Calculated properties

defect chalcopyrite manganese thiogallate, spins alternating (001) planes | DFT-PBEsol | lattice parameter a 5.362 Å | c lattice constant 10.31 Å | crystal density 3.615 g/cc | mean NN distance 2.314 Å [experiment: MnGa2S4 (I-4): a = 5.46 Å (single crystal, X-ray diffraction); MnGa2S4 (α, C2/c): density = 3.6 g/cm³ (X-ray density)]
hexagonal indium monotelluride (InTe) (P-6m2) | PBE+D3(BJ) | lattice parameter a 4.310 Å | c lattice constant 17.30 Å | crystal density 5.787 g/cc | mean NN distance 2.815 Å | minimum distance from Te to its nearest neighbors 2.851 Å | maximum first-shell Te–neighbour separation r$_{max}$ 2.853 Å [experiment: InTe (I4/mcm): density = 6.29 g/cm³ (298 K)]
alpha-quartz germanium dioxide (P3$_2$21), +1% biaxial strain in the (0001) plane | DFT-PBEsol | lattice parameter a 5.037 Å | c lattice constant 5.665 Å | crystal density 4.187 g/cc | mean NN distance 1.752 Å | minimum distance from O to its nearest neighbors 1.752 Å | maximum first-shell O–neighbour separation r$_{max}$ 1.758 Å [experiment: unstrained GeO2 (hexagonal, P3121): a = 4.982, c = 5.659 Å, density = 4.25 g/cm³ (298 K)]
trigonal MgO$_6$Zn$_5$ (P3m1), +2% uniaxial strain along [1-100] | DFT-r2SCAN | lattice parameter a 3.289 Å | c lattice constant 15.50 Å | crystal density 5.186 g/cc | mean NN distance 1.977 Å | minimum distance from O to its nearest neighbors 1.966 Å | maximum first-shell O–neighbour separation r$_{max}$ 1.991 Å